First-principles data

| Formula | Space group | Case | Functional | Volume [Å³/atom] | measured |
|---|---|---|---|---|---|
| monoclinic ordered W0.5Mo0.5S0.25Se1.75 | Cm, no. 8 | - | GFN1-xTB (tight binding) | 19 | - |
| tetragonal germanium(IV) oxide (GeO2) | P4_12_12, no. 92 | at a pressure of 4 GPa | optB86b-vdW | 12 | GeO2 (P42/mnm) at ambient pressure: volume = 9.26 Å³/atom (diffraction) |